DFT results

Crystal & Symmetry & Case & experiment & Theory & Result \\
\hline
Be2SSe & I-42d & at 8 GPa & - & r2SCAN meta-GGA & length of lattice vector a 4.886 Å; unit-cell parameter c 9.766 Å; theoretical density 3.677 g/cm^3; mean nearest-neighbour (NN) spacing 2.091 Å; distance from beryllium to the closest atom in its first coordination shell 2.065 Å; longest Be bond length in the first coordination shell 2.168 Å \\
Ba4 Bi1 O8 Sb1 & Cmmm, #65 & - & - & BEEF-vdW & average volume per atom 18.3 Å3/atom \\
Na1 Sb1 Se2 & R-3m, #166 & lattice fixed to that of NaGdSe2 & unstrained Na1 Sb1 Se2 (Fm-3m): band gap 1.3 eV (298 K, approximate) & r2SCAN50 & computed direct band gap 3.212 eV \\
Al1 Ge2 Sb1 & I-42d, #122 & - & - & GW (G0W0 from r2SCAN) & computed band gap 0.86 eV \\
Br1 F2 Na1 & P63/mmc, #194 & - & - & TM & average volume per atom 17.8 Å3/atom \\
Fe2CoGe & F-43m & - & - & PET-OMat-S (machine-learned potential) & lowest zone-center optical phonon frequency (negative if imaginary) 212.7 cm^-1 \\
8H-ZnS & P63mc & +0.8% biaxial strain in the (11-20) plane & unstrained ZnS (8-layer polytype, P63mc): volume 19.71 Å³/atom (diffraction) & r2SCAN meta-GGA & average volume per atom 19.8 Å3/atom \\
Si2CSn & Fmm2 & +1.2% biaxial strain in the (001) plane & - & PET-MAD-S 1.6 (machine-learned potential) & strain energy 3.415 meV atom⁻¹; mean in-plane stress (negative in compression) 2.412 GPa \\